Computed values

When GeSe2 (phase not stated) is measured, the formation enthalpy is -93.2 kJ/mol (single crystal, 298.15 K, mean of two discrepant calorimetric methods, uncertainty 12 kJ/mol, fluorine combustion). r²SCAN+rVV10 predicts that cristobalite-like germanium(IV) selenide (I-42d) has a formation enthalpy of -0.30 eV/atom.
When CrOCl (Pmmn) is measured, the formation enthalpy is -139 kcal/mol. r²SCAN+U+rVV10 predicts that CrOCl (chromium(III) oxide chloride) (Pmmn) has a formation enthalpy of -1.94 eV/atom.
DFT-r2SCAN gives Fe2PdCuSb2 (P4mm) a formation enthalpy of -0.05 eV/atom.
r²SCAN+rVV10 gives OsRu2CeB2 (No. 65) a formation enthalpy of -0.49 eV/atom.
r²SCAN+rVV10 predicts that ZrSn$_{3}$S$_{6}$ (Pm) has a formation enthalpy of -0.84 eV/atom.
DFT-r2SCAN gives glaserite-type K$_{3}$YV$_{2}$O$_{8}$ a formation enthalpy of -2.80 eV/atom.
DFT-r2SCAN gives BiCd$_{2}$InO$_{6}$ (R3) a formation enthalpy of -1.32 eV/atom.
r²SCAN+rVV10 predicts that HfSnGeS$_{6}$ (P312) has a formation enthalpy of -0.79 eV/atom.
DFT-PBE gives Cs$_{2}$Pt$_{2}$Ge (Immm) a formation enthalpy of -0.23 eV/atom.
r²SCAN+rVV10 predicts that LaAlN$_{2}$ (I-42d) has a formation enthalpy of -1.49 eV/atom.
DFT-r2SCAN gives BaNi$_{3}$ZnGa (P-6m2) a formation enthalpy of -0.20 eV/atom.
DFT-r2SCAN gives RhPt$_{4}$SnP (P4/mmm) a formation enthalpy of -0.46 eV/atom.
DFT-r2SCAN gives PdAuSn$_{2}$ (Pmma) a formation enthalpy of -0.31 eV/atom.
DFT-r2SCAN predicts that YIr$_{3}$ (R-3m) has a formation enthalpy of -0.64 eV/atom.
In experiments on Li3PO4 (Pmn21), the formation enthalpy is -2096 kJ/mol, or -2.715 eV/atom (powder, 298.15 K, evaluated thermochemical data). r²SCAN+rVV10 predicts that β-lithium orthophosphate (Pmn2$_{1}$) has a formation enthalpy of -2.62 eV/atom.
DFT-r2SCAN gives TiNiPt2 (I4/mmm) a formation enthalpy of -0.80 eV/atom.
DFT-r2SCAN predicts that Pt$_{4}$BiAs$_{4}$P$_{2}$ (Cc) has a formation enthalpy of -0.54 eV/atom.
r²SCAN+rVV10 predicts that CsBaGaTe3 (Cmcm) has a formation enthalpy of -1.22 eV/atom.
DFT-r2SCAN predicts that Cs2SrH4 (I4/mmm) has a formation enthalpy of -0.42 eV/atom.
DFT-r2SCAN predicts that Ag$_{2}$SbTeO$_{7}$ (Imma) has a formation enthalpy of -0.87 eV/atom.
DFT-PBE gives ThAu$_{2}$In (Fm-3m) a formation enthalpy of -0.65 eV/atom.
DFT-r2SCAN predicts that half-Heusler ThNiSn has a formation enthalpy of -0.73 eV/atom.
DFT-PBE gives BaNiAs (P63/mmc) a formation enthalpy of -0.73 eV/atom.
DFT-r2SCAN predicts that NiCuAl$_{2}$ (P-3m1) has a formation enthalpy of -0.44 eV/atom.